compound & symmetry & case & measured & method & remark & result \\
\hline
Co$_{2}$Ga$_{3}$ & P4/mmm & - & - & DFT (r2SCAN) & - & K$_{0}$ 127 GPa \\
Cd$_{2}$H$_{2}$NiO$_{4}$ & R-3m & - & - & DFT (r2SCAN) & - & enthalpy of formation -1.10 eV per atom \\
Pt3InAs5 & P21/c & - & - & r2SCAN+rVV10 & - & enthalpy of formation -0.52 eV per atom \\
BiP2O6F & P21/c & - & - & r2SCAN+rVV10 & - & density 4.78 g/cm3; energy relative to competing phases -1 meV atom⁻¹; E$_{coh}$ 5.03 eV per atom \\
Ti6CuGa & P-4m2 & - & - & DFT (r2SCAN) & the magnetic order is undecided & maximum local magnetic moment 0.66 μB; saturation magnetic polarisation J$_{s}$ 0.01 T; Fermi-level spin polarization magnitude 4 % \\
palladium difluoride & P2$_{1}$/c & spin polarisation off & PdF2 (P42/mnm): volume 13.87 Å³/atom (diffraction) & DFT (r2SCAN) & - & cell volume per atom 14.5 Å3/atom \\
Bi$_{2}$IrSe$_{5}$ & P-3m1 & - & - & r2SCAN+rVV10 & - & cell volume per atom 25.6 Å3/atom \\
CoCrP & Pnma & - & - & DFT (r2SCAN) & the magnetic order is undecided & magnetization M 0.47 μ_B/atom \\
GaInO$_{6}$V$_{2}$ & Pna2$_{1}$ & - & - & r2SCAN+U & - & maximum local magnetic moment 1.46 μB; saturation magnetic polarisation J$_{s}$ 0.00 T; energy advantage of parallel spin alignment over the best alternative arrangement -18 meV per magnetic atom \\
Ti2Co2NiCuIn2 & P-4m2 & double counting: fixed, bands: r2scan, kelvin: 600 & - & r2SCAN+DMFT at 600 K with a fixed double counting, paramagnetic & - & paramagnetic DMFT band gap 0.0 eV; largest PM-state long-lived site magnetic moment along one axis calculated with DMFT 0.59 μB; maximum root-mean-square z component of the instantaneous local moment in DMFT 1.58 μB \\
CuFe$_{2}$Ni & P4/mmm & - & - & DFT (r2SCAN) & - & modulus of rigidity 78 GPa; modulus of elasticity 205 GPa \\
Br$_{9}$Cs$_{3}$Cu$_{2}$ & R-3c & - & - & DFT (r2SCAN) & - & magnetization M 0.00 μ_B/atom \\
Ga3Ge2 & C2 & - & - & DFT (r2SCAN) & - & density 5.57 g/cm3; energy relative to competing phases 61 meV atom⁻¹; E$_{coh}$ 3.19 eV per atom; density of states at the Fermi energy 0.15 per eV per atom \\
GeMn$_{2}$O$_{6}$W & P-1 & - & - & r2SCAN+U & - & K$_{0}$ 163 GPa \\
Cu$_{2}$GeO$_{5}$ & C2/c & - & - & DFT (r2SCAN) & - & maximum local magnetic moment 0.93 μB; saturation magnetic polarisation J$_{s}$ 0.00 T; energy advantage of parallel spin alignment over the best alternative arrangement -58 meV per magnetic atom \\
HfNNi$_{2}$ & P2/c & - & - & DFT (r2SCAN) & the magnetic order is undecided & maximum local magnetic moment 0.80 μB; saturation magnetic polarisation J$_{s}$ 0.28 T; Fermi-level spin polarization magnitude 58 %; energy advantage of parallel spin alignment over the best alternative arrangement 0.0 meV per magnetic atom \\
lithium calcium aluminium fluoride (LiCAF) & - & - & - & r2SCAN+rVV10 & - & magnetization M 0.00 μ_B/atom \\
Ag$_{4}$O$_{3}$Se$_{2}$ & P2$_{1}$3 & spin polarisation off & - & hybrid DFT (HSE06) & - & cell volume per atom 18.4 Å3/atom \\
HfV(BO3)2 & R-3 & - & - & r2SCAN+U & - & enthalpy of formation -2.96 eV per atom \\
BiPbRb & Pnma & - & - & DFT (r2SCAN) & - & magnetization M 0.00 μ_B/atom \\
MnSiZr & P-62m & - & - & DFT (r2SCAN) & - & cell volume per atom 16.3 Å3/atom \\
Ir3Pt2P2 & Cmcm & - & - & r2SCAN+rVV10 & - & cell volume per atom 14.5 Å3/atom \\
SrPtAs2O5 & Pmmn & - & - & DFT (r2SCAN) & - & density 6.05 g/cm3; energy relative to competing phases 125 meV atom⁻¹; E$_{coh}$ 4.68 eV per atom \\
CuSiV & Pnma & - & - & DFT (r2SCAN) & - & cell volume per atom 13.0 Å3/atom \\
AlIn$_{2}$N$_{2}$ & R-3m & - & - & DFT (r2SCAN) & - & cell volume per atom 15.9 Å3/atom \\
FeCo3Ni4Si4 & P63/mmc & - & - & DFT (r2SCAN) & the magnetic order is undecided & magnetization M 0.49 μ_B/atom \\
Bi$_{6}$NaZn & R-3m & - & - & DFT (r2SCAN) & - & magnetization M 0.00 μ_B/atom \\
Ca5CAs2 & C2/m & - & - & DFT (r2SCAN) & - & cell volume per atom 25.9 Å3/atom \\
TiMo6S8 & R-3 & - & - & DFT (PBEsol) & - & cell volume per atom 16.6 Å3/atom \\
Ac$_{2}$AlFeO$_{6}$ & R32 & - & - & r2SCAN+U & - & weight fraction released as O$_{2}$ in the first step 3.8 % \\
Mg3Ni3Rh8Ga2 & Pm-3m & - & - & DFT (r2SCAN) & - & magnetization M 0.43 μ_B/atom \\
Al$_{4}$Mn$_{3}$Si$_{2}$ & C2 & - & - & DFT (r2SCAN) & - & maximum local magnetic moment 2.67 μB; saturation magnetic polarisation J$_{s}$ 0.07 T; Fermi-level spin polarization magnitude 32 % \\